* LaRuGe₃ (space group I4mm, #107): PBEsol volume per atom 19.5 Å^3/atom
* HfPtSi2 (space group Pmn21): r2SCAN volume per atom 15.4 Å^3/atom
* Cu3Au-type ZnPt₃: PET-OMat-S (machine-learned potential) volume per atom 15.1 Å^3/atom; vs experiment: volume = 14.75 Å³/atom (diffraction)
* Ir₃Si₂ (space group P3̄m1, #164): r2SCAN volume per atom 14.1 Å^3/atom